{"formula": "NaCsBr2", "sg": "No. 166", "case": "under 3 GPa", "xc": "SG4", "static permittivity": 5}
{"formula": "AlAs", "xc": "PBEsol+D4", "static permittivity": 11, "experimental value": "static permittivity 10.06 (300 K, derived from the measured refractive index)"}
{"formula": "B2AsP", "sg": "No. 115", "case": "(1,1) superlattice", "xc": "r²SCAN+D3(BJ)-ATM", "static permittivity": 9}
{"formula": "WCa2Se5", "sg": "No. 5", "xc": "r²SCAN", "remark": "doubtful", "static permittivity": 18}
{"formula": "HfMgO3", "sg": "No. 161", "xc": "r²SCAN", "static permittivity": 16}
{"formula": "GeSi4C5", "sg": "No. 82", "xc": "PBEsol", "static permittivity": 11}
{"formula": "Mg3Zn3S2Te2Se2", "sg": "Cm", "xc": "PBEsol", "remark": "doubtful", "static permittivity": 9}
{"formula": "SnSrF6", "sg": "No. 149", "case": "strained +3.6% in shear between [11-20] and [1-100]", "xc": "r²SCAN", "static permittivity": 6}
{"formula": "HfS2", "sg": "No. 61", "xc": "r²SCAN", "static permittivity": 22, "experimental value": "HfS2 (CdI2 type, P-3m1): static permittivity 20.5 (in the basal plane, 298 K, from oscillator fit to reflectance, infrared reflectance)"}
{"formula": "AlIn2GaS2Se4", "sg": "P1", "xc": "PBEsol", "remark": "doubtful", "static permittivity": 12}
{"formula": "GaPt2Zr2Sb", "sg": "No. 122", "case": "+1.6% [110] uniaxial strain", "xc": "PBEsol", "remark": "doubtful", "static permittivity": 22}
{"formula": "NiSrTeO6", "sg": "No. 149", "xc": "LDA", "remark": "doubtful", "static permittivity": 10}
{"formula": "Hf2La2O7", "sg": "No. 227", "case": "at the lattice parameters of Lu2Hf2O7", "xc": "r²SCAN+D3(BJ)", "static permittivity": 17, "experimental value": "Hf2La2O7 (pyrochlore, Fd-3m): static permittivity 22 (298 K, approximate, 25 nm epitaxial film on Si(001), high frequency, C-V accumulation capacitance)"}
{"formula": "TiSrO3", "sg": "No. 148", "case": "(10-10) in-plane biaxial strain of -1.5%", "xc": "r²SCAN", "static permittivity": 16, "experimental value": "unstrained TiSrO3 (cubic, Pm-3m): static permittivity 300"}
{"formula": "InSc3Cd2O8", "sg": "No. 166", "case": "(0001) in-plane biaxial strain of -1.2%", "xc": "r²SCAN", "static permittivity": 13}
{"formula": "Ge3Si5C8", "sg": "P3m1", "xc": "PBEsol", "static permittivity": 11}